DFT results

- GeSiCSn (space group Pm), (010) in-plane biaxial strain of -1%: PET-OMat-S (machine-learned potential) volume per atom 19 Å^3/atom
- tantalum digermanide (space group I4/mmm): PBEsol volume per atom 16 Å^3/atom [experiment: TaGe2 (P6222): volume 15.79 Å³/atom (diffraction)]
- Ca2Cd2AlAs (space group P-6), +0.5% biaxial strain in the (0001) plane: PBEsol volume per atom 23 Å^3/atom
- NiFe₇N₂ (space group P4/mmm): SevenNet-l3i5 (machine-learned potential) volume per atom 10 Å^3/atom
- EuGeN₂ (space group P3m1), (0001) in-plane biaxial strain of -1%: PBEsol volume per atom 15 Å^3/atom
- PdCo₂RuGe₂ (space group P6̄m2), 5 GPa: PET-OMat-S (machine-learned potential) volume per atom 13 Å^3/atom
- Ca3CdO4 (space group Cmmm), -1% uniaxial strain along [100]: PBEsol volume per atom 13 Å^3/atom
- altaite (lead monotelluride): PBEsol volume per atom 33 Å^3/atom [experiment: volume 33.60 Å³/atom (diffraction)]
- monoclinic HfO2 (space group P21/c): PBEsol volume per atom 11 Å^3/atom [experiment: volume 11.53 Å³/atom (diffraction)]
- NbMoCo₄ (space group F4̄3m), (001) in-plane biaxial strain of -3.6%: PBEsol volume per atom 11 Å^3/atom
- MgZnSn₂O₆ (space group R3): PBE+D3 volume per atom 12 Å^3/atom
- TlVCSn (space group P3m1): PBE volume per atom 21 Å^3/atom
- Li₂NiAlO₄ (space group C2/m), (001) in-plane biaxial strain of -0.75%: PBEsol volume per atom 8 Å^3/atom
- Ti₄S₇Se (space group R3m): PET-OMAD-S (machine-learned potential) volume per atom 19 Å^3/atom
- Si₂GeO₆ (space group C222), (100) in-plane biaxial strain of -1.2%: SevenNet-l3i5 (machine-learned potential) volume per atom 15 Å^3/atom
- anatase titanium(IV) oxide (space group I4₁/amd), (001) in-plane biaxial strain of -2.4%: GFN1-xTB (tight binding) volume per atom 10 Å^3/atom [experiment: unstrained TiO2 (I41/amd): volume 11.17 Å³/atom (diffraction)]
- Mo₆AlGe (space group Pm3̄): PBE volume per atom 15 Å^3/atom
- Ga₂LuAlO₆ (space group R3): SevenNet-0 (machine-learned potential) volume per atom 10 Å^3/atom
- Zr₅Ge₃ (space group P6₃/mcm): PBE volume per atom 20 Å^3/atom
- zinc-blende cadmium(II) telluride, (001) in-plane biaxial strain of -0.75%: r²SCAN+D3(BJ) volume per atom 34 Å^3/atom [experiment: unstrained CdTe (F-43m): volume 34.01 Å³/atom (diffraction)]
- HgZnSSe (space group R3m), (0001) in-plane biaxial strain of +3%: PBEsol volume per atom 25 Å^3/atom
- Pb2RuNbO6 (space group I4/m): PBE volume per atom 13 Å^3/atom
- Ga₂AlNAs₂ (space group P3m1): PET-OMAD-S (machine-learned potential) volume per atom 19 Å^3/atom
- cubic SnTiO3 (space group Pm-3m): r²SCAN+rVV10 volume per atom 12 Å^3/atom